Calculated properties

1. HfRh6Si4 [P-6m2], neutral antisite rhodium on the silicon sublattice (RhSi) (9-fold site), supercell of 33 atoms: DFT (PBEsol) N(E) within ~0.4 eV of EF 0.633 states/eV per atom
2. ZnSnCSe [I212121], selenium-site arsenic (AsSe), As doping level: 25%: DFT (r2SCAN) N(E) within ~0.4 eV of EF 0.240 states/eV per atom
3. LaMnGe [P4/nmm]: DFT (PBEsol) N(E) within ~0.4 eV of EF 0.916 states/eV per atom, spin polarization near the Fermi level -43.90 %, largest atomic spin magnetic moment 1.989 μ_B; vs lab value: ordered moment = 3.58 μB (for Mn, 2 K, neutron powder diffraction)
4. Sr3InO [Pm-3m], indium-site cadmium (CdIn), 1/8 substitution: hybrid DFT (HSE06) N(E) within ~0.4 eV of EF 0.529 states/eV per atom
5. Hf2TiSe4Te2, neutral missing hafnium atom (VHf) (next to 3 Se and 3 Te) in a sheet, supercell of 27 atoms: hybrid DFT (HSE06) N(E) within ~0.4 eV of EF 0.129 states/eV per atom
6. PdCu2 [I4/mmm], neutral Cu-on-Pd antisite, 27-atom cell: DFT (r2SCAN) N(E) within ~0.4 eV of EF 0.277 states/eV per atom
7. In2Au2Sn [P-3m1]: DFT (PBEsol) N(E) within ~0.4 eV of EF 0.416 states/eV per atom
8. Ca6PdSb2 [P-62m], antimony-site bismuth (BiSb), 1/6 substitution: rMS-RPBEl N(E) within ~0.4 eV of EF 0.572 states/eV per atom
9. GdC2 [I4/mmm]: DFT (PBEsol) N(E) within ~0.4 eV of EF 0.380 states/eV per atom, spin polarization near the Fermi level -35.93 %, largest atomic spin magnetic moment 6.739 μ_B
10. Ta2WMoP4 [P-6m2], tantalum-site zirconium (ZrTa), 1/8 substitution: OFR2 N(E) within ~0.4 eV of EF 0.409 states/eV per atom
11. MgIrO4 [P21/c]: SG4 N(E) within ~0.4 eV of EF 0.662 states/eV per atom
12. MgLa2Ni4Ge3 [P-4m2]: HSEsol N(E) within ~0.4 eV of EF 0.490 states/eV per atom